1. NbSeTe, sheet: PBE+D3(BJ) (remark: doubtful) work function 4.98 eV
2. Pt1 Te1, two-dimensional structure, bilayer, parallel stacking, Te over Te: r2SCAN work function 4.76 eV
3. Co1 Ni2 Pd2 (space group R3m): PET-OMat-S (machine-learned potential) elastic constant C44 66.33 GPa, highest zone-centre vibration of the computed cell 272.6 cm⁻¹, Poisson's ratio (Hill average) 0.315, longitudinal speed of sound in a polycrystal 5.295 km/s, transverse speed of sound in a polycrystal 2.750 km/s, elastic Debye temperature 391.4 K
4. ordered Mg0.25Cd0.25Zn0.5S0.75Te0.25 (space group Pmm2), superlattice, 2/2 stacking: PET-MAD-S 1.6+D3(BJ) (machine-learned potential) formation energy -1.00 eV per atom
5. SiGe (space group Pmma), 4 + 4 superlattice: PBEsol mean distance from Ge to its 4 nearest neighbours 2.424 Å
6. VS2 (space group I-42d): PBE largest spin moment on one atom 1.123 μB
7. S2 Se1 Sn1 Te1 Zr1 (space group P3m1), superlattice, 1/1 stacking: PBE+D3(BJ) density of states within about 0.4 eV of the Fermi level 0.155 states/eV per atom
8. ordered ZnSe0.25S0.25Te0.5 (space group P3m1), superlattice, 1/1 stacking: PET-OMat-S (machine-learned potential) volume 25.7 Å³ per atom
9. ordered Rb0.5K0.5Cl (space group P4/mmm), superlattice, 1/1 stacking: PBE volume 29.8 Å³ per atom
10. Pt1 S1 Se1, two-dimensional structure, double layer, interlayer rotation 180°, Se at the Pt top site: PBE+D3(BJ) binding energy of the two layers 0.485 J/m²
11. S2 Sn1, two-dimensional structure, 180°-twisted bilayer, S-on-S stacking: HSE06+D3(BJ) ionization energy 7.33 eV
12. B2NAs (space group R3m): PBE calculated band gap 0.00 eV
13. BaSrNbTiO6 (space group P4mm), 1 + 1 superlattice: PBEsol volume 12.8 Å³ per atom
14. C2 Nb1 Ta2 V1 (space group P3m1), superlattice, 1/1 stacking: r2SCAN density of states within about 0.4 eV of the Fermi level 0.380 states/eV per atom
15. Al4 Cu2 Ni1 Rh1 (space group Pmm2): SCAN (remark: doubtful: it includes the strain energy of another functional's geometry) formation energy -0.69 eV per atom
16. Al1 In1 N3 Y1 (space group P3m1): mBJ hole mass (harmonic mean over directions) 0.815 m_e
17. Ni7Sn4 (space group P-6m2): r²SCAN+rVV10 density of states within about 0.4 eV of the Fermi level 0.563 states/eV per atom
18. La3 Sc1 (space group Imm2): PBEsol density of states within about 0.4 eV of the Fermi level 1.660 states/eV per atom
19. I2 Pb1, two-dimensional structure, bilayer, parallel stacking, I over I: SCAN electron affinity 3.83 eV
20. MoSSe, sheet, two layers, turned 180°, S over Mo: PBE+D3(BJ) (remark: doubtful) ionization energy 4.46 eV
21. ordered In0.5Ga0.5Se, two-dimensional structure: PBE+D3(BJ) calculated band gap 1.61 eV
22. ordered InSe0.5S0.5, two-dimensional structure, parallel-stacked bilayer, Se on top of S: PBE+D3(BJ) calculated smallest direct gap 1.380 eV
23. MgI2, sheet, two layers, turned 180°, I over I: HSE06 ionization energy 7.00 eV
24. Li2ClBr (space group Pmc21): HSE06 calculated band gap 6.51 eV
25. YAuZn (space group I4mm): PBEsol formation energy -0.54 eV per atom
26. ordered In0.5Ga0.5Se0.5Te0.5, two-dimensional structure: LAK (remark: doubtful) ionization energy 5.07 eV
27. wurtzite AlAs: r2SCAN volume 22.9 Å³ per atom; vs measured: AlAs (F-43m): volume 22.67 Å³/atom (diffraction)
28. Au1 Rb1 Te1 (space group Pmma): LDA (remark: doubtful: it includes the strain energy of another functional's geometry) formation energy -0.62 eV per atom
29. TiSiS4 (space group Cmmm): PET-OMAD-S (machine-learned potential) highest zone-centre vibration of the computed cell 474.7 cm⁻¹
30. ordered Cd0.75Zn0.25S0.5Se0.5 (space group Pm): PBEsol mean distance from S to its 4 nearest neighbours 2.485 Å
31. Mg2SeS (space group P4/nmm), 2 + 2 superlattice: r2SCAN calculated band gap 2.88 eV
32. Mo1 S2, two-dimensional structure: HSE06 ionization energy 6.37 eV